rhombohedral In4GaP2Sb3 (space group R3m), at the lattice parameters of In4GaAs2Sb3 by optB88-vdW => calculated band gap 0.0 eV
monoclinic Au3CuAg2 (space group C2/m), uniaxially strained by +3% along [010], zero transverse strain by r2SCAN+SOC => calculated band gap 0.0 eV
tetragonal Ba3Sc2Cu2O5Se2 (space group I4/mmm), at the lattice parameters of Ba3Sc2Cu2O5S2 by DFT (PBEsol) => calculated band gap 1.5 eV; vs experiment: unstrained Ba3Sc2Cu2O5Se2 (I4/mmm): band gap 3.09 eV (powder, diffuse reflectance)
orthorhombic TeOF2 (space group Pca2_1) by HSE06+D3(BJ) => calculated band gap 4.7 eV
monoclinic Ag3SnF7 (space group Cm) by DD-PBE0 => calculated band gap 4.3 eV
orthorhombic Nb3W5 (space group Pmm2) by HSE06 hybrid DFT => calculated band gap 0.0 eV
orthorhombic Cs3H2F (space group Immm), under biaxial strain of +0.75% in the (001) plane by DD-RSH-CAM+SOC => calculated band gap 5.5 eV
La3Y3Bi3Te2Se (space group Cm), at 4 GPa by HSE06 hybrid DFT => calculated band gap 0.0 eV